PtRaBr3Cl3 in Cm by DD-r2SCANH -> calculated band gap 3.2 eV
PtCuSb in Cmce by HISS -> calculated band gap 0.0 eV
Ni2SrSi2(101) in I4/mmm, 11.2 Å film by DFT (LDA) -> calculated band gap 0.0 eV
AlGaO3 in R3c by B1WC -> calculated band gap 5.7 eV; vs experiment: AlGaO3 (alloy, R-3c): band gap 6.45 eV (film, XPS energy-loss onset)
CrIr5 in P4/mmm, (110) surface, 5.7 Å film by DFT-PBEsol (remark: doubtful) -> calculated band gap 0.0 eV
CuAgBa2(11-20) in R3m, 6.9 Å film by hybrid DFT (HSE06) -> calculated band gap 0.0 eV
Cu2BaS2(001) in Pnma, 15.3 Å film by DFT (LDA) -> calculated band gap 0.9 eV; vs experiment: bulk Cu2BaS2 (α, Pnma): band gap 2.3 eV
CaLaNiCu in Amm2 by MS0 -> calculated band gap 0.0 eV
AgTiZr in P4/nmm by hybrid DFT (HSE06) -> calculated band gap 0.0 eV
Nb4B2SnS in P-6m2 by hybrid DFT (HSE06) -> calculated band gap 0.0 eV
Sc5AgSe6S2 in R3m by hybrid DFT (HSE06) -> calculated band gap 2.2 eV
PtNi5 in P4/mmm, (110) surface, 3.6 Å film by hybrid DFT (HSE06) -> calculated band gap 0.0 eV